Simulation summary

We ran HSE06 hybrid DFT on Pr2Sn2O5S2 (I4/mmm) (on the lattice of Pr2Ti2O5S2) and found that its maximum site-projected spin moment is 1.919 μB.
We ran r2SCAN+D3(BJ) on monoclinic ordered CaMgSe0.25S0.25Te1.5 (Pm, monoclinic) (remark: doubtful: it includes the strain energy of another functional's geometry) and found that its formation energy per atom is -1.47 eV atom⁻¹.
We ran EAM (force field) on tetragonal FeTi4 (I4/m, tetragonal) (under biaxial strain of -0.8% in the (001) plane) (remark: without LO-TO splitting) and found that its highest phonon wavenumber at q = 0 (without LO–TO splitting) is 304 1/cm.
When tetragonal Al8NP7 (P-4m2, tetragonal) is calculated with HSE12, the calculated bandgap energy is 1.88 eV.
We ran r2SCAN+D3(BJ) on monoclinic N2O2S3 (C2/c, monoclinic) and found that its softest optical mode frequency at q = 0 (negative if unstable) is 35.45 1/cm.
When cubic Laves phase Pd2Sr is calculated with MS-PBEl, the calculated bandgap energy is 0.00 eV.
Experiment gives InSb (F-43m) at ambient pressure a volume of 34.12 Å³/atom (diffraction). When InSb (P = 2 GPa) is calculated with SCAN, the atomic volume is 33.1 Å3/atom.
We ran MGGAC on trigonal ordered Mg0.125Zn0.875O (P3m1, trigonal) and found that its calculated minimum direct band gap is 1.641 eV.
We ran r2SCAN meta-GGA on rhombohedral CsIrTe2 (R-3m, rhombohedral) and found that its calculated minimum direct band gap is 1.227 eV.
As measured, Cu2S3Si (wurtzite, P63mc) has a density of 3.81 g/cm³ (high-temperature modification). We ran r2SCAN meta-GGA on orthorhombic Cu2S3Si (Imm2, orthorhombic) and found that its a-axis lattice constant is 3.634 angstrom, its b-axis length is 10.92 angstrom, its c is 5.274 angstrom, its volumetric mass density is 3.990 g/cc, its average nearest-neighbor distance ⟨d_NN⟩ is 2.182 angstrom and its average bond length from S to its 4 closest atoms is 2.248 angstrom.
When LiIrS2 (P3m1) is calculated with DSH, the calculated minimum direct band gap is 2.766 eV.
We ran DFT (PBEsol) on Sr2CuAl (R3m) and found that its near-Fermi-level density of states (DOS, window half-width ≈ 0.2 eV) is 0.935 states/eV per atom, its average v_F is 3.045 10⁵ m/s, its Hill-averaged shear modulus G_H is 7.04 GPa, its VRH Young's modulus is 18.96 GPa, its single-crystal elastic constant C11 is 39.80 GPa and its single-crystal elastic constant C12 is 21.56 GPa.